Computed values

Compound  Space group  Case  Method  Remark  Computed energy band gap [eV]  expt.
TiPt4Cu  F-43m  on the lattice of TiCo4Cu  r2SCAN-L  -  0.0  -
beta-cristobalite SiO2  I-42d  (100) biaxial strain, ε = -1.2%  DFT (PBEsol)  -  5.9  unstrained SiO2 (phase not stated): band gap = 8.8 eV
IrMn  P4/mmm  +1% biaxial strain in the (001) plane  HISS  -  0.0  -
Mo3Al4  I4/mmm  -  hybrid DFT (HSE06)  -  0.0  -
rock-salt LuBi  -  -1.5% strain along [001], no Poisson relaxation  DFT (PBEsol)  -  0.0  unstrained LuBi (Fm-3m): band gap = 0 eV (metallic, no gap)
RbCuWO4  I-4  (001) biaxial strain, ε = +3%  AM05  -  1.7  -
Ti3Pt4Bi4  I-42m  -  GW (G0W0@HSE06)  -  0.7  -
SrCu2BiF8  P-1  lattice fixed to that of SrAg2BiF8  DFT (PBEsol)  -  0.0  -
VRh7  P-6m2  -  hybrid DFT (HSE06)  -  0.0  -
SnGeAs2  I-42d  -  DFT (r2SCAN)  doubtful: it relaxed to a cell whose proportions differ from the given one's by over 8%  0.0  -
NaLiGeTeO6  R3  -  DD-PBE0  -  6.6  -
Nb3MoC4  R-3m  -  hybrid DFT (HSE06)  -  0.0  -
TaFePt2  I4/mmm  ↑↑↓ spin order  DFT (PBEsol)  -  0.0  -
BeCd3TeS3  Amm2  on the lattice of BeHg3TeS3  hybrid DFT (HSE06)  -  2.0  -
Pb2Cd3S3Se2  R3m  -  DFT (r2SCAN)  -  1.2  -
MgAlBr6  Fm-3m  -  HSEsol  -  0.0  -
SnC9Si2  P-4m2  +2.4% strain applied along the [110] axis  hybrid DFT (HSE06)  doubtful  0.5  -
ordered In0.5Ga0.375Al0.125As  P-4m2  +3% strain along [110], no Poisson relaxation  hybrid DFT (HSE06)  -  0.6  -
Pt3Cu3Ga2  Pmmm  lattice fixed to that of Ag3Cu3Ga2  hybrid DFT (HSE06)  -  0.0  -
UIrGa5  P4/mmm  +1.5% strain along [100], no Poisson relaxation  hybrid DFT (HSE06)  -  0.0  -
CuHg2GaSe4  C2  -  hybrid DFT (HSE06)  -  0.5  -
CdAlAsTe  R3m  lattice fixed to that of CdAlSbTe  HSE12  -  0.9  -
CrV2S4  P-1  -  hybrid DFT (HSE06)  doubtful  0.2  -
LiNaSO4  I-4  -  B1WC  -  7.4  -
tetragonal MoB  -  -4.5% strain applied along the [001] axis  hybrid DFT (HSE06)  -  0.0  unstrained MoB (α, I41/amd): band gap = 0 eV (metallic, no gap)
Sr2PbO4  I4/mmm  -  revTPSS  -  1.4  Sr2PbO4 (Pbam): optical gap = 1.75 eV (roughly, at room temperature, by diffuse reflectance, on a powder)
ordered AgCl0.5I0.5  P3m1  +0.5% strain applied along the [11-20] axis  DFT (r2SCAN)  -  1.4  -
H2Zn2O3  P-3m1  -  r2SCAN+D3(BJ)  -  2.3  -
Pt4PdNi7  P-1  -  BEEF-vdW  -  0.0  -
Sr2CaGa2As4  C2/m  (001) biaxial strain, ε = -3.6%  HSE12s  -  0.4  -
Li2CaPH  Cmcm  -  DFT (PBEsol)  -  1.1  -
TiNiCu2  P21/m  +1% biaxial strain in the (001) plane, other dimensions held  DFT (PBEsol)  -  0.0  -